Relaxed structures from a DFT study of Sr on Ge's site in GeSe2 (I-42d)

They can include metastable forms and reference structures, such as a clean host or a free molecule. Learned potentials proposed many of the starting structures, and made any amorphous part.

A periodic cell (Ge15Se32Sr, charge -2), relaxed in r2SCAN+rVV10 with forces of up to 0.15 eV/Å left:
48
Lattice="-11.5864 0 0 0 -11.5864 0 -5.7932 -5.7932 9.6418" pbc="T T T"
Ge -5.771 -11.58 0.044
Se -4.334 -4.314 1.13
Se -9.758 -9.804 1.215
Se -7.246 -7.284 1.169
Se -10.321 -4.366 1.239
Se -1.888 -1.763 1.169
Se -4.38 -10.176 1.346
Se -1.351 -7.291 1.254
Se -7.186 -1.448 1.273
Ge -11.942 -2.955 2.338
Ge -11.31 -8.65 2.389
Ge -5.774 -2.947 2.43
Ge -5.806 -8.653 2.461
Se -10.338 -13.055 3.333
Se -12.875 -10.145 3.45
Se -4.246 -7.244 3.549
Se -7.35 -4.352 3.499
Se -7.159 -10.027 3.842
Se -10.089 -7.137 3.775
Se -13.151 -4.456 3.752
Se -4.467 -13.177 3.861
Ge -8.851 -2.841 4.587
Ge -14.345 -8.741 4.673
Ge -8.66 -8.574 4.971
Ge -14.557 -3.037 4.996
Se -7.404 -12.912 5.712
Se -10.33 -4.263 5.734
Se -4.239 -10.21 5.815
Se -12.867 -7.287 5.796
Se -13.044 -13.139 6.098
Se -10.169 -10.03 6.118
Se -7.295 -7.019 6.162
Se -4.309 -4.587 6.237
Ge -14.464 -11.582 7.186
Ge -8.767 -11.635 7.158
Ge -8.837 -5.442 7.162
Ge -14.329 -6.107 7.257
Se -7.725 -15.422 8.312
Se -15.942 -13.018 8.348
Se -7.256 -10.238 8.321
Se -10.136 -7.088 8.341
Se -13.004 -16.043 8.389
Se -10.114 -13.072 8.482
Se -13.086 -10.157 8.485
Se -15.422 -7.69 8.461
Sr -5.819 -5.763 9.384
Ge -11.589 -11.603 9.632
Ge -5.827 -11.632 9.593

A periodic cell (Ge15Se32Sr), relaxed in r2SCAN+rVV10 with forces of up to 0.17 eV/Å left:
48
Lattice="-11.5864 0 0 0 -11.5864 0 -5.7932 -5.7932 9.6418" pbc="T T T"
Ge -5.596 -11.573 0.015
Ge -5.758 -5.768 0.141
Ge -11.695 -5.868 0.193
Se -10.32 -4.148 1.126
Se -10.834 -10.739 1.154
Se -7 -1.462 1.247
Se -1.025 -0.762 1.223
Se -4.193 -10.12 1.281
Se -7.191 -7.266 1.302
Se -1.621 -7.346 1.251
Se -4.236 -4.404 1.357
Ge -11.88 -8.971 2.391
Ge -5.761 -8.778 2.452
Ge -5.597 -2.835 2.521
Ge -11.557 -2.562 2.469
Se -10.209 -7.558 3.254
Se -7.248 -10.314 3.522
Se -9.894 -12.908 3.59
Se -7.111 -4.275 3.637
Se -13.019 -4.055 3.552
Se -4.255 -12.927 3.74
Se -4.432 -7.295 3.761
Se -13.22 -10.202 3.884
Ge -8.806 -8.902 4.599
Ge -8.649 -2.911 4.794
Ge -14.436 -14.364 4.974
Ge -14.49 -8.59 5.015
Se -7.583 -7.092 5.484
Se -12.877 -7.052 5.766
Se -10.28 -4.287 5.77
Se -10.23 -10.155 6.027
Se -7.274 -13.073 6.107
Se -13.043 -12.922 6.244
Se -4.182 -4.295 6.187
Se -4.376 -10.023 6.288
Ge -8.831 -5.664 7.038
Ge -8.829 -11.678 7.182
Ge -14.146 -5.684 7.263
Ge -14.501 -11.51 7.483
Sr -6.135 -7.698 8.032
Se -7.117 -16.284 8.123
Se -10.074 -7.247 8.34
Se -12.669 -15.818 8.416
Se -10.215 -13.049 8.488
Se -15.964 -13.005 8.62
Se -7.472 -10.339 8.62
Se -13.032 -10.076 8.667
Se -15.05 -7.08 8.796

A periodic cell (Ge15Se32Sr, charge +2), relaxed in r2SCAN+rVV10 with forces of up to 0.23 eV/Å left:
48
Lattice="-11.5864 0 0 0 -11.5864 0 -5.7932 -5.7932 9.6418" pbc="T T T"
Ge -5.839 -5.857 0.037
Ge -11.528 -5.659 0.231
Se -10.638 -0.69 0.284
Se -1.2 -1.205 0.979
Se -4.632 -10.098 1.059
Se -1.25 -7.499 1.052
Se -7.428 -1.433 1.088
Se -4.461 -4.33 1.218
Se -7.382 -7.195 1.267
Se -9.834 -10.331 1.536
Se -10.054 -4.439 1.587
Ge -5.902 -2.79 2.291
Ge -5.981 -8.722 2.404
Ge -11.522 -8.88 2.491
Ge -11.491 -2.798 2.541
Se -4.316 -12.848 3.242
Se -4.349 -7.312 3.399
Se -13.097 -10.295 3.538
Se -10.114 -7.409 3.683
Se -7.162 -4.225 3.698
Se -7.179 -10.199 3.808
Se -13.117 -4.291 3.783
Se -10.092 -12.998 3.896
Ge -3.132 -14.285 4.633
Ge -2.995 -8.781 4.625
Ge -8.654 -14.49 4.996
Ge -8.636 -8.777 4.968
Se -4.377 -4.577 5.536
Se -13.194 -13.072 5.975
Se -4.414 -10.12 5.978
Se -10.134 -4.412 6.037
Se -13.153 -7.586 6.124
Se -7.262 -7.227 6.129
Ge -13.743 -5.353 6.085
Se -10.021 -10.21 6.227
Se -7.166 -13.168 6.312
Ge -14.411 -11.393 7.132
Ge -8.867 -5.948 7.306
Ge -8.608 -11.63 7.485
Se -13.274 -15.943 8.179
Sr -5.271 -15.329 8.339
Se -10.501 -7.369 8.274
Se -12.921 -10.104 8.401
Se -10.114 -13.1 8.563
Se -15.686 -12.671 8.65
Se -7.209 -10.089 8.648
Se -7.853 -16.457 9.072
Ge -11.796 -5.805 9.47

A periodic cell (Ge15Se32Sr, charge +1, atomic moments summing to 0.7 μB), relaxed in r2SCAN+rVV10 with forces of up to 0.12 eV/Å left:
48
Lattice="-11.5864 0 0 0 -11.5864 0 -5.7932 -5.7932 9.6418" pbc="T T T"
Ge -5.633 -11.453 0.027
Ge -5.758 -5.848 0.11
Ge -0.1 -5.846 0.153
Se -10.319 -4.145 1.128
Se -10.786 -10.81 1.16
Se -1.575 -7.38 1.189
Se -4.211 -10.098 1.336
Se -7.199 -7.282 1.326
Se -4.335 -4.317 1.262
Se -1.019 -0.786 1.25
Se -7.152 -1.202 1.366
Ge -11.819 -8.982 2.335
Ge -5.755 -8.733 2.523
Ge -5.779 -2.885 2.464
Ge -11.577 -2.597 2.499
Se -10.144 -7.594 3.22
Se -13.066 -4.094 3.537
Se -9.938 -12.934 3.647
Se -7.224 -4.332 3.625
Se -4.377 -12.986 3.682
Se -7.135 -10.29 3.699
Se -13.199 -10.184 3.822
Se -4.409 -7.208 3.75
Ge -8.803 -8.912 4.657
Ge -8.695 -2.938 4.847
Ge -14.53 -14.41 4.921
Ge -14.418 -8.517 4.93
Se -7.59 -7.125 5.609
Se -12.779 -6.978 5.64
Se -10.308 -4.306 5.855
Se -10.249 -10.173 6.041
Se -7.285 -13.085 6.107
Se -13.107 -12.934 6.129
Se -4.207 -4.373 6.214
Se -4.298 -9.911 6.263
Ge -8.849 -5.684 7.111
Ge -8.828 -11.681 7.197
Ge -14.048 -5.687 7.197
Ge -14.499 -11.499 7.423
Sr -5.976 -7.657 8.121
Se -7.103 -16.306 8.163
Se -10.17 -7.208 8.42
Se -12.784 -15.734 8.461
Se -10.187 -13.102 8.485
Se -15.974 -12.974 8.552
Se -7.475 -10.3 8.612
Se -12.954 -10.136 8.593
Se -14.698 -7.318 8.729

A periodic cell (Ge15Se32Sr, charge +3, atomic moments summing to 0.6 μB), relaxed in r2SCAN+rVV10 with forces of up to 0.12 eV/Å left:
48
Lattice="-11.5864 0 0 0 -11.5864 0 -5.7932 -5.7932 9.6418" pbc="T T T"
Ge -11.565 -5.71 0.192
Se -11.034 -0.671 0.193
Se -1.29 -7.484 1.129
Se -7.364 -1.392 1.12
Se -7.193 -7.293 1.175
Se -4.399 -4.271 1.199
Se -4.372 -10.403 1.257
Se -1.306 -1.463 1.343
Se -9.976 -10.463 1.446
Se -10.131 -4.362 1.478
Ge -5.88 -2.81 2.332
Ge -5.723 -8.688 2.361
Ge -11.495 -8.903 2.513
Ge -11.54 -2.928 2.688
Se -4.421 -12.872 3.471
Se -4.248 -7.242 3.487
Se -13.07 -10.27 3.631
Se -7.099 -10.134 3.646
Se -10.05 -7.378 3.578
Se -7.149 -4.3 3.627
Se -13.239 -4.317 3.824
Se -10.146 -13.034 3.878
Ge -2.92 -8.73 4.742
Ge -3.182 -14.292 4.809
Ge -8.527 -8.705 4.872
Ge -8.668 -2.984 4.889
Se -10.151 -4.71 5.525
Se -4.304 -4.602 5.808
Se -13.186 -13.052 6.043
Se -9.946 -10.207 6.031
Se -4.392 -10.068 6.046
Se -7.2 -13.197 6.199
Se -13.041 -7.543 6.225
Se -7.196 -7.231 6.205
Ge -13.636 -5.318 6.274
Ge -14.435 -11.396 7.211
Ge -8.961 -5.949 7.161
Ge -8.607 -11.623 7.368
Se -12.909 -15.803 8.23
Se -10.36 -7.454 8.322
Sr -5.65 -15.223 8.437
Se -10.187 -13.013 8.445
Se -12.997 -10.027 8.453
Se -8.507 -15.799 8.635
Se -7.188 -10.135 8.557
Se -15.642 -12.745 8.742
Ge -11.679 -5.877 9.468
Ge -11.592 -11.538 9.634

A periodic cell (Ge15Se32Sr), relaxed in r2SCAN+rVV10 with forces of up to 0.13 eV/Å left:
48
Lattice="-11.5864 0 0 0 -11.5864 0 -5.7932 -5.7932 9.6418" pbc="T T T"
Ge -5.652 -11.516 0.109
Ge -11.668 -5.822 0.148
Ge -5.78 -5.744 0.201
Se -10.8 -10.817 0.996
Se -0.987 -0.816 1.029
Se -1.599 -7.359 1.127
Se -10.257 -4.176 1.152
Se -7.062 -1.398 1.342
Se -4.244 -10.072 1.371
Se -7.222 -7.236 1.355
Se -4.287 -4.343 1.41
Ge -11.862 -9.021 2.231
Ge -11.548 -2.557 2.387
Ge -5.796 -8.72 2.552
Ge -5.658 -2.798 2.588
Se -10.219 -7.614 3.138
Se -13.024 -4.033 3.489
Se -9.956 -12.868 3.57
Se -7.227 -10.271 3.669
Se -7.174 -4.235 3.709
Se -4.296 -12.913 3.819
Se -13.219 -10.206 3.754
Se -4.471 -7.24 3.876
Ge -8.887 -8.883 4.613
Ge -8.727 -14.432 4.84
Ge -14.412 -14.355 4.956
Ge -14.41 -8.57 4.954
Se -7.779 -6.964 5.427
Se -12.801 -7.002 5.679
Se -10.375 -4.129 5.901
Se -7.334 -13.017 6.144
Se -10.289 -10.099 6.094
Se -12.985 -12.943 6.231
Se -4.269 -10.037 6.208
Se -4.135 -4.301 6.196
Ge -8.933 -5.59 7.095
Ge -8.858 -11.595 7.245
Ge -14.083 -5.702 7.233
Ge -14.45 -11.522 7.454
Sr -6.049 -7.632 7.767
Se -7.115 -16.277 8.096
Se -10.121 -7.173 8.433
Se -12.719 -15.788 8.469
Se -15.986 -12.978 8.536
Se -10.223 -12.996 8.547
Se -7.459 -10.233 8.643
Se -13.036 -10.071 8.682
Se -14.977 -7.171 8.713

A periodic cell (Ge31Se64Sr, charge +2), relaxed in r2SCAN+rVV10:
96
Lattice="0 -11.5864 -9.6418 -11.5864 0 -9.6418 11.5864 0 -9.6418" pbc="T T T"
Se 0.726 -10.949 -27.44
Ge -0.221 -8.927 -26.396
Se -1.601 -10.106 -24.89
Ge 2.847 -8.725 -24.13
Ge -3.044 -8.574 -23.877
Se 1.519 -10.108 -22.753
Se -1.484 -7.176 -22.78
Se -4.442 -10.109 -22.706
Ge -2.913 -5.731 -21.613
Se 4.466 -10.106 -20.494
Se 1.489 -7.097 -20.505
Se -1.497 -10.194 -20.427
Se -4.274 -7.24 -20.431
Se -1.373 -4.33 -20.417
Se -7.597 -10.449 -20.333
Ge 5.987 -11.486 -19.308
Ge -5.796 -5.85 -19.277
Ge 0.136 -5.673 -19.162
Se 1.465 -10.091 -18.156
Se -7.296 -7.303 -18.159
Se -4.277 -4.372 -18.198
Se -4.463 -10.221 -18.146
Se 4.429 -7.234 -18.084
Se -1.339 -7.13 -18.07
Se 1.508 -4.066 -18.055
Se 7.377 -10.043 -18.043
Se -1.092 -0.868 -17.264
Ge -5.886 -8.764 -16.942
Ge 0.053 -8.666 -16.907
Ge 5.864 -8.655 -16.848
Ge 5.792 -3.076 -16.828
Ge 0.174 -2.795 -16.516
Se -10.195 -7.447 -15.85
Se -4.43 -7.218 -15.905
Se -7.17 -4.332 -15.891
Se -1.513 -10.07 -15.848
Se 4.365 -10.116 -15.778
Se -4.139 -1.49 -15.808
Se -7.344 -10.189 -15.715
Se 1.471 -7.261 -15.626
Se -1.344 -4.33 -15.614
Se 7.169 -7.171 -15.533
Se 4.435 -4.514 -15.517
Se 1.718 -1.527 -15.289
Ge -2.961 -8.599 -14.669
Ge 2.928 -8.748 -14.494
Ge -2.858 -2.942 -14.419
Ge 3.099 -3.075 -14.195
Se -6.869 -1.322 -13.736
Se -4.512 -10.044 -13.625
Se -1.499 -7.167 -13.492
Se -7.336 -7.032 -13.497
Se 1.505 -10.32 -13.39
Se -4.364 -4.372 -13.307
Se 7.291 -4.243 -13.153
Se 4.33 -7.404 -13.145
Se 1.512 -4.461 -13.114
Se -1.493 -1.491 -13.141
Se 4.493 -1.512 -13.065
Se -9.921 -3.754 -13.014
Ge -2.981 -11.21 -12.301
Ge -2.92 -5.862 -12.134
Ge -8.562 -5.71 -11.982
Ge -2.968 -0.03 -11.975
Ge 3.008 -0.013 -11.978
Ge 2.845 -6.012 -11.931
Se -9.487 -2.107 -11.329
Se -1.468 -10.039 -11.104
Se 7.43 -1.269 -10.976
Se -4.321 -7.351 -10.949
Se -4.443 -1.526 -10.864
Se 1.327 -7.463 -10.815
Se -1.48 -4.503 -10.831
Se 4.296 -4.486 -10.832
Se -7.052 -4.357 -10.809
Se 1.512 -1.438 -10.81
Sr 10.763 -1.298 -10.539
Ge -5.652 -5.897 -9.658
Ge -0.103 -6.008 -9.613
Ge -5.894 -0.157 -9.605
Ge 0.021 -0.02 -9.639
Se 4.524 -1.395 -8.552
Se 1.384 -4.513 -8.501
Se -1.56 -7.448 -8.398
Se -4.277 -4.408 -8.436
Se -1.423 -1.486 -8.444
Se -7.274 -1.594 -8.321
Ge 5.939 -2.873 -7.385
Ge 0.009 -2.997 -7.316
Se 1.498 -1.445 -6.271
Se -4.33 -1.58 -6.092
Se -1.298 -4.4 -5.922
Ge 3.152 -2.69 -5.162
Ge -2.837 -2.933 -4.856
Se -1.537 -1.189 -3.901
Ge 3.123 -0.172 -2.792

A periodic cell (Ge15Se32Sr, charge +4), relaxed in r2SCAN+rVV10 with forces of up to 0.16 eV/Å left:
48
Lattice="-11.5864 0 0 0 -11.5864 0 -5.7932 -5.7932 9.6418" pbc="T T T"
Ge -5.772 -11.551 0.113
Ge -11.609 -5.809 0.14
Ge -5.784 -5.811 0.377
Se -10.739 -10.844 0.976
Se -0.946 -0.857 1.036
Se -1.472 -7.369 1.201
Se -10.164 -4.294 1.248
Se -4.303 -10.196 1.346
Se -7.254 -1.319 1.34
Se -4.346 -4.234 1.433
Se -7.239 -7.352 1.467
Ge -11.743 -9.044 2.261
Ge -11.484 -2.623 2.309
Ge -5.726 -8.778 2.613
Ge -5.836 -2.772 2.569
Se -10.039 -7.784 3.254
Se -13.172 -3.882 3.345
Se -9.97 -12.875 3.567
Se -13.205 -10.313 3.639
Se -4.318 -7.18 3.677
Se -7.232 -4.359 3.65
Se -4.598 -12.86 3.971
Se -6.919 -10.267 4.071
Ge -14.214 -8.476 4.675
Ge -8.915 -3.059 4.653
Ge -8.767 -9.029 4.831
Ge -14.458 -14.17 4.867
Se -12.504 -7.085 5.473
Se -10.665 -4.351 5.508
Se -7.729 -7.013 5.689
Se -3.981 -4.505 5.857
Se -10.191 -10.375 6.149
Se -13.022 -12.845 6.188
Se -7.509 -13.709 6.542
Se -4.015 -9.393 6.579
Ge -13.923 -5.902 6.92
Ge -9.256 -5.596 6.898
Ge -8.826 -11.711 7.544
Ge -14.357 -11.45 7.57
Sr -5.84 -5.991 7.766
Se -8.024 -15.418 8.133
Se -14.976 -7.737 8.219
Se -13.05 -15.983 8.488
Se -15.919 -12.945 8.497
Se -7.255 -10.221 8.485
Se -10.057 -7.114 8.494
Se -10.241 -13.097 8.788
Se -12.855 -10.1 8.763

A periodic cell (Ge15Se32Sr, charge +1, atomic moments summing to 0.6 μB), relaxed in r2SCAN+rVV10 with forces of up to 0.12 eV/Å left:
48
Lattice="-11.5864 0 0 0 -11.5864 0 -5.7932 -5.7932 9.6418" pbc="T T T"
Ge -5.594 -11.507 0.014
Ge -5.762 -5.776 0.122
Ge -0.126 -5.905 0.17
Se -10.345 -4.15 1.067
Se -10.912 -10.769 1.173
Se -1.655 -7.357 1.242
Se -7.033 -1.391 1.232
Se -4.201 -10.097 1.309
Se -7.187 -7.252 1.317
Se -4.255 -4.361 1.299
Se -1.077 -0.831 1.267
Ge -11.918 -8.952 2.406
Ge -5.746 -8.721 2.489
Ge -5.647 -2.857 2.479
Ge -11.565 -2.627 2.486
Se -10.205 -7.566 3.24
Se -9.927 -12.923 3.579
Se -7.174 -10.281 3.595
Se -7.152 -4.299 3.598
Se -13.025 -4.107 3.578
Se -4.308 -12.941 3.7
Se -4.398 -7.234 3.778
Se -13.231 -10.195 3.906
Ge -8.817 -8.906 4.608
Ge -8.627 -2.898 4.777
Ge -14.468 -14.361 4.926
Ge -14.498 -8.579 5.026
Se -7.558 -7.124 5.534
Se -12.857 -7.1 5.851
Se -10.235 -4.23 5.853
Se -10.247 -10.166 6.013
Se -7.256 -13.043 6.073
Se -13.068 -12.932 6.196
Se -4.181 -4.328 6.158
Se -4.375 -10.025 6.293
Ge -8.78 -5.663 7.034
Ge -8.852 -11.703 7.158
Ge -14.105 -5.642 7.258
Ge -14.509 -11.533 7.473
Se -6.916 -16.33 8.034
Sr -6.053 -7.85 8.067
Se -12.632 -15.753 8.376
Se -9.995 -7.185 8.413
Se -10.257 -13.064 8.454
Se -15.977 -13.032 8.597
Se -7.526 -10.387 8.636
Se -13.034 -10.095 8.636
Se -15.063 -6.91 8.899

A periodic cell (Ge31Se64Sr, charge +1, atomic moments summing to 0.6 μB), relaxed in r2SCAN+rVV10:
96
Lattice="0 -11.5864 -9.6418 -11.5864 0 -9.6418 11.5864 0 -9.6418" pbc="T T T"
Se 0.833 -10.851 -27.559
Ge -0.16 -8.915 -26.441
Se -1.592 -10.134 -25.013
Ge 2.839 -8.714 -24.114
Se -4.392 -10.106 -22.776
Se 1.473 -10.142 -22.809
Se -1.51 -7.172 -22.826
Ge -2.924 -11.584 -21.635
Se -7.161 -10.09 -20.456
Se 4.405 -10.134 -20.513
Se 1.456 -7.128 -20.491
Se -1.469 -10.157 -20.431
Se -4.339 -7.232 -20.43
Se -1.526 -4.36 -20.364
Ge 5.9 -11.537 -19.315
Ge -5.774 -11.57 -19.249
Ge -5.812 -5.802 -19.247
Ge 0.066 -5.71 -19.21
Se 1.461 -10.104 -18.11
Se 7.31 -10.053 -18.114
Se -7.265 -7.273 -18.096
Se 4.377 -7.249 -18.114
Se -4.334 -4.321 -18.138
Se 1.434 -4.088 -18.124
Se -4.35 -10.173 -17.992
Se -1.37 -7.152 -18.037
Se -1.001 -0.795 -17.645
Ge -5.835 -8.702 -16.874
Ge 0.049 -8.662 -16.875
Ge 5.824 -8.663 -16.886
Ge 5.693 -3.029 -16.906
Ge 0.121 -2.714 -16.653
Se -10.207 -7.415 -15.808
Se -4.395 -7.181 -15.781
Se -7.178 -4.307 -15.765
Se -4.161 -1.429 -15.818
Se -7.331 -10.147 -15.712
Se -1.461 -10.064 -15.73
Se 4.39 -10.125 -15.717
Se -1.381 -4.246 -15.697
Se 1.489 -7.267 -15.621
Se 7.173 -7.184 -15.605
Se 4.323 -4.477 -15.631
Se 1.669 -1.478 -15.394
Ge -2.935 -8.597 -14.567
Ge 8.621 -2.971 -14.563
Ge 2.929 -8.748 -14.457
Ge -2.871 -2.868 -14.447
Ge 8.574 -8.594 -14.336
Ge 3.01 -3.046 -14.27
Se -6.992 -1.32 -13.673
Se -4.509 -10.015 -13.523
Se -7.323 -7.15 -13.38
Se -1.474 -7.149 -13.398
Se -4.345 -4.308 -13.29
Se 1.565 -10.259 -13.207
Se 4.33 -7.307 -13.193
Se 7.195 -4.289 -13.199
Se -10.059 -4.133 -13.238
Se -1.464 -1.47 -13.157
Se 1.466 -4.431 -13.132
Se 4.42 -1.514 -13.128
Ge -3.03 -11.305 -12.232
Ge -8.342 -0.027 -12.191
Ge -2.905 -5.791 -12.104
Ge -8.684 -5.709 -12.081
Ge 8.608 -5.76 -12.02
Ge 2.947 -0.023 -12.006
Ge 2.849 -5.944 -11.944
Se -1.41 -10.227 -11.086
Se 7.329 -1.341 -10.96
Se -4.3 -7.303 -10.935
Se -7.127 -4.375 -10.898
Sr 11.159 -1.49 -10.899
Se 1.357 -7.395 -10.799
Se -1.466 -4.446 -10.788
Se 4.272 -4.433 -10.798
Se -9.068 -1.719 -10.762
Se -4.383 -1.461 -10.815
Se 1.468 -1.441 -10.809
Ge -5.742 -5.887 -9.72
Ge -0.078 -5.953 -9.585
Ge 0.01 -0.005 -9.616
Se -4.387 -4.355 -8.51
Se 4.436 -1.385 -8.485
Se -1.527 -7.446 -8.435
Se 1.379 -4.471 -8.43
Se -1.437 -1.469 -8.434
Se -7.29 -1.348 -8.31
Ge -0.016 -2.96 -7.256
Ge 5.862 -2.842 -7.292
Se -4.451 -1.568 -6.111
Se 1.455 -1.474 -6.134
Se -1.46 -4.405 -6.043
Ge 3.01 -2.81 -4.941
Se -1.673 -1.211 -4.005

A periodic cell (Ge31Se64Sr, charge +1, atomic moments summing to 0.7 μB), relaxed in r2SCAN+rVV10:
96
Lattice="0 -11.5864 -9.6418 -11.5864 0 -9.6418 11.5864 0 -9.6418" pbc="T T T"
Ge -0.134 -8.96 -26.475
Se -1.595 -10.196 -25.092
Ge 2.804 -8.754 -24.069
Se 1.443 -10.193 -22.779
Se -4.389 -10.134 -22.822
Se -1.543 -7.223 -22.829
Ge -8.264 -11.534 -21.783
Se 4.386 -10.203 -20.506
Se -7.049 -9.978 -20.477
Se 1.382 -7.15 -20.478
Se -1.485 -10.173 -20.419
Se -4.418 -7.324 -20.405
Se -1.699 -4.465 -20.301
Ge -5.724 -11.486 -19.244
Ge -5.846 -5.863 -19.195
Ge -0.037 -5.769 -19.193
Se 7.305 -10.115 -18.16
Se 4.367 -7.29 -18.153
Se 1.341 -4.066 -18.244
Se 1.438 -10.136 -18.102
Se -4.379 -4.394 -18.057
Se -10.658 -10.822 -17.975
Se -7.287 -7.305 -17.988
Se -1.421 -7.206 -17.952
Se -4.318 -10.154 -17.907
Se -0.905 -0.767 -17.9
Ge 5.84 -8.697 -16.945
Ge 5.639 -3.042 -16.948
Ge -5.825 -8.711 -16.774
Ge 0.034 -8.714 -16.831
Ge 0.083 -2.665 -16.727
Se -10.24 -7.45 -15.764
Se -4.189 -1.446 -15.816
Se 4.417 -10.142 -15.738
Se 7.205 -7.229 -15.679
Se 4.233 -4.493 -15.729
Se -7.233 -4.307 -15.683
Se -1.383 -4.215 -15.735
Se -7.303 -10.173 -15.615
Se -1.432 -10.125 -15.637
Se 1.485 -7.29 -15.628
Se -4.378 -7.226 -15.644
Se 1.652 -1.48 -15.437
Ge 8.555 -3.099 -14.591
Ge 2.965 -8.752 -14.482
Ge -2.906 -8.668 -14.464
Ge -2.872 -2.868 -14.456
Ge 8.589 -8.654 -14.399
Ge 2.964 -3.068 -14.305
Se -7.012 -1.31 -13.652
Se -4.449 -10.09 -13.382
Se -7.395 -7.165 -13.331
Se -1.429 -7.209 -13.328
Se -4.321 -4.316 -13.274
Se 1.613 -10.229 -13.177
Se 4.359 -7.279 -13.249
Se 7.108 -4.4 -13.232
Se -10.135 -4.135 -13.206
Se -1.463 -1.477 -13.161
Se 1.449 -4.462 -13.142
Se 4.39 -1.574 -13.13
Ge -2.967 -11.465 -12.171
Ge -2.878 -5.809 -12.101
Ge -8.758 -5.717 -12.05
Ge 2.869 -5.957 -11.963
Ge 8.509 -5.871 -12.034
Ge 2.919 -0.089 -11.995
Ge -2.925 -0.001 -12.01
Se -1.209 -10.502 -11.126
Sr 11.396 -1.836 -11.067
Se -4.312 -7.302 -10.958
Se -7.175 -4.389 -10.901
Se 7.312 -1.448 -10.914
Se 1.395 -7.412 -10.806
Se -1.451 -4.467 -10.774
Se 4.28 -4.468 -10.774
Se 1.435 -1.491 -10.786
Se -4.398 -1.435 -10.805
Se -8.901 -1.578 -10.608
Ge -5.773 -5.906 -9.75
Ge 5.878 -0.029 -9.674
Ge -0.052 -5.977 -9.591
Ge -0.016 -0.039 -9.602
Se -4.436 -4.343 -8.56
Se -1.498 -7.507 -8.491
Se 4.406 -1.434 -8.459
Se 1.382 -4.496 -8.402
Se -1.467 -1.5 -8.422
Se -7.279 -1.226 -8.275
Ge -0.058 -3.007 -7.245
Ge 5.822 -2.882 -7.244
Se -1.516 -4.503 -6.102
Se -4.492 -1.632 -6.11
Se 1.384 -1.502 -6.096
Ge 2.957 -2.792 -4.879
Se -1.716 -1.377 -4.006

A periodic cell (Ge15Se32Sr, charge +2), relaxed in r2SCAN+rVV10:
48
Lattice="-11.5864 0 0 0 -11.5864 0 -5.7932 -5.7932 9.6418" pbc="T T T"
Ge -5.705 -5.935 0.08
Ge -0.117 -5.836 0.125
Se -10.362 -4.12 1.113
Se -10.852 -10.868 1.198
Se -1.556 -7.392 1.18
Se -4.401 -4.244 1.179
Se -7.383 -0.93 1.247
Se -7.159 -7.31 1.337
Se -1.117 -0.812 1.319
Se -4.175 -10.101 1.39
Ge -11.804 -8.973 2.342
Ge -5.922 -2.923 2.384
Ge -11.651 -2.636 2.531
Ge -5.698 -8.701 2.578
Se -10.067 -7.647 3.195
Se -7.341 -4.379 3.537
Se -13.14 -4.153 3.534
Se -4.486 -13.03 3.607
Se -9.997 -12.963 3.66
Se -6.997 -10.31 3.78
Se -13.217 -10.143 3.831
Se -4.384 -7.132 3.769
Ge -8.763 -8.97 4.671
Ge -8.718 -2.95 4.838
Ge -3.069 -14.484 4.873
Ge -14.38 -8.437 4.929
Se -7.555 -7.212 5.695
Se -12.703 -6.965 5.679
Se -10.293 -4.331 5.863
Se -13.234 -12.936 5.988
Se -10.243 -10.199 6.036
Se -7.283 -13.09 6.061
Se -4.231 -4.449 6.314
Se -4.235 -9.758 6.362
Ge -8.835 -5.716 7.111
Ge -8.811 -11.698 7.191
Ge -13.932 -5.635 7.228
Ge -14.521 -11.515 7.398
Se -7.095 -16.319 8.161
Sr -5.858 -7.625 8.253
Se -12.776 -15.578 8.416
Se -10.238 -7.157 8.447
Se -10.123 -13.174 8.468
Se -15.996 -12.976 8.525
Se -12.877 -10.246 8.521
Se -7.478 -10.278 8.586
Se -14.35 -7.415 8.875
Ge -11.406 -17.078 9.619
